SG4 run on monoclinic Sr3Pd8Au in C2/m finished: density of states within about 0.4 eV of the Fermi energy = 0.674 states/eV per atom
HSE06+D3(BJ) run on monoclinic Ga8TeSe3S4 in Pm, neutral Se vacancy defect (site 1 of 3), supercell size: 32 atoms, reference: pure elements (remark: doubtful: it includes the strain energy of another functional's geometry) finished: E_f = 3.5 eV
r²SCAN0 run on KAuCdSe2 in P-1, neutral Se vacancy, 30-atom cell finished: theoretical maximum bandgap in the neighbourhood of the Fermi energy = 3.406 eV, theoretical electronic gap between occupied and empty levels = 3.406 eV
HSE06 run on hexagonal CaO (burnt lime) in P63/mmc, (0001) facet, 9.5 Å thin film finished: E_vac − E_CBM = 1.0 eV [experiment: CaO (Fm-3m): electron affinity 1 eV]
PBEsol run on monoclinic Co2PtAl4 in C2/m finished: density of states within about 0.4 eV of the Fermi energy = 0.415 states/eV per atom
r²SCAN+rVV10 run on monoclinic Pt2SSe2Te in P21 finished: mean interlayer distance = 4.271 Å
PBEsol run on (11-20) trigonal LaZrSbO6 surface in P312, 8.1 Å thin film finished: ionisation energy = 6.7 eV
r²SCAN run on hexagonal In2AlN3 in P63mc, neutral Al vacancy defect, supercell size: 48 atoms, reference: pure elements finished: E_f = 8.0 eV
HSE06+D3 run on Hf4ZrSe10 in C2/m finished: atomic volume = 26 A^3/atom
HSE06 run on CoPtCu12 in R-3 (remark: not the ground state) finished: net magnetization = 0.1 μB per atom
PBEsol run on orthorhombic SrAl2S4 (strontium thioaluminate) in Cccm, Sn-for-Al substitution, 1 out of 12 finished: total spin magnetic moment of the cell = 1 Bohr magnetons, maximum local spin moment = 0.183 Bohr magnetons
r²SCAN+D3(BJ)-ATM run on Sr2TiRuO6 in Fm-3m, neutral Ru vacancy, 40-atom cell finished: density of states within about 0.4 eV of the Fermi energy = 0.180 states/eV per atom, spin polarization near the Fermi level = 65.80 %, total spin magnetic moment of the cell = 7.957 Bohr magnetons, maximum local spin moment = 1.646 Bohr magnetons
PBEsol run on cubic Ba2LuTaO6 (barium lutetium tantalate) in Fm-3m, Mo-for-Ta substitution, 1 out of 4 finished: substitutional energy = 3.8 eV
PET-MAD-S 1.6 (machine-learned potential) run on YRh2Bi2 in Pmmn (remark: without LO-TO splitting) finished: highest phonon wavenumber at q = 0 (without LO–TO splitting) = 168 cm^-1
revTPSS run on (100) monoclinic K2ThAu2Te4 surface in C2/m, 8.1 Å thin film finished: ionisation energy = 4.3 eV
LDA run on Mg2RuIn in P63/mmc, (0001) surface, 16.7 Å film (remark: doubtful: it includes the strain energy of another functional's geometry) finished: surface formation energy = 1.1 J m-2
HSE06 run on tetragonal Pd9Au2Ag in P4/mmm, In-for-Au substitution, dopant: In, 12.5% finished: density of states within about 0.4 eV of the Fermi energy = 0.739 states/eV per atom
vdW-DF2 run on YAuBi2 in P4/mmm, neutral Bi vacancy, 32-atom cell, from the pure elements (remark: doubtful: it includes the strain energy of another functional's geometry) finished: E_f = -1.0 eV
optB88-vdW run on (11-20) hexagonal BaAg2 surface in P6/mmm, 7.2 Å thin film finished: theoretical band gap Eg = 0.0 eV
r²SCAN run on tetragonal KHBr2 in I4/mcm, S-for-Br substitution, 1 out of 16 finished: substitutional energy = 2.2 eV
BEEF-vdW run on (101) tetragonal Hf4TiZn5 surface in P4/mmm, 12.6 Å thin film (remark: doubtful: it includes the strain energy of another functional's geometry) finished: surface formation energy = 2.0 J m-2
PBEsol run on tetragonal LaY5Al4 in P4/mmm finished: density of states within about 0.2 eV of the Fermi energy = 0.628 states/eV per atom, G_VRH = 34.21 GPa, VRH-averaged elastic modulus E = 84.48 GPa, elastic stiffness constant C11 = 81.28 GPa, elastic stiffness constant C12 = 37.94 GPa, elastic stiffness constant C13 = 43.66 GPa
PBEsol run on Zr2Si in I4/mcm, Zn substituting for Zr, 1 in 16 finished: density of states within about 0.4 eV of the Fermi energy = 0.653 states/eV per atom
PET-OMat-S (machine-learned potential) run on NaCl-type hafnium(IV) carbide, Ir-for-Hf substitution, 1 out of 16 finished: substitutional energy = 4.1 eV
LDA run on Ba2FeTaO6 in P4/mmm (remark: not the ground state) finished: density of states within about 0.4 eV of the Fermi energy = 0.217 states/eV per atom, spin polarization near the Fermi level = -43.23 %, maximum local spin moment = 3.353 Bohr magnetons
r²SCAN run on tetragonal SrIrSi in P4/nmm finished: ΔEf = -0.8 eV atom⁻¹
HSE06 run on SrCrF6 in R-3m, (11-20) surface, 3.6 Å film (remark: doubtful: this k-mesh is coarse for a metal) finished: E_vac − E_CBM = 6.4 eV
HSE06 run on (001) orthorhombic BaNiGa2 surface in Cmcm, 14.1 Å thin film finished: density of states within about 0.2 eV of the Fermi energy = 0.495 states/eV per atom
HSE12 run on Mo2V2S3Te5 in P3m1, neutral Te vacancy (site 5 of 5), 36-atom cell finished: total spin magnetic moment of the cell = 8.187 Bohr magnetons, maximum local spin moment = 1.836 Bohr magnetons
BLYP run on L12 TiIr3 in Pm-3m, Zr-for-Ti substitution, 1 out of 8 (remark: doubtful: it includes the strain energy of another functional's geometry) finished: substitutional energy = -0.1 eV
PET-OMat-S (machine-learned potential) run on tetragonal MgMnPd6 in I4mm finished: atomic volume = 15 A^3/atom
PBEsol run on columbite-type tin(IV) oxide finished: atomic volume = 12 A^3/atom [experiment: SnO2 (P42/mnm): volume 11.91 Å³/atom (diffraction)]